Simulation summary

Cd2Hg2STe3 in P3m1 was studied in DFT (r2SCAN), where its lowest optical-branch frequency at the BZ center (negative for an imaginary mode) equals 14.73 cm^-1. TaFePtPd intermetallic in I-4m2 (-2% (001) biaxial strain) was studied in DFT (PBEsol), where its DOS near E_F (about ±0.2 eV) equals 1.096 states/eV per atom, its mean Fermi velocity ⟨v_F⟩ equals 2.298 10⁵ m/s, its near-E_F spin polarization equals -69.61 %, its largest local magnetic moment (spin contribution) equals 2.077 μB, its strain energy E_s equals 11.57 meV atom⁻¹ and its mean in-plane stress σ_∥ (positive = tensile) equals -6.762 GPa. In₂AgAsS₂ in I-4m2 (at 2 GPa) was studied in SevenNet-0 (machine-learned potential), where its mean atomic volume equals 25.9 Å³/atom. Within DFT (r2SCAN), ZnCP2 in R-3m is found to have a mean atomic volume of 18.4 Å³/atom. Within PBEsol+D3(BJ), Rb4TeHI in I4mm is found to have a mean atomic volume of 36.5 Å³/atom. LiMnSb in P4/nmm was studied in PBEsol+DMFT (remark: not the ground state), where its max. long-lived d moment (PM state) equals 3.798 μB and its maximum short-time (τ = 0) d-shell moment equals 3.902 μB. TaMoIr₂ intermetallic in I-4m2 was studied in DFT (r2SCAN), where its DOS near E_F (about ±0.2 eV) equals 0.830 states/eV per atom and its mean Fermi velocity ⟨v_F⟩ equals 4.147 10⁵ m/s. As measured, Cu2CdSnSe4 (I-42m) has a band gap of 0.89 eV. Within HSE12, stannite Cu2CdSnSe4 in I-42m is found to have a theoretical bandgap of 0.95 eV.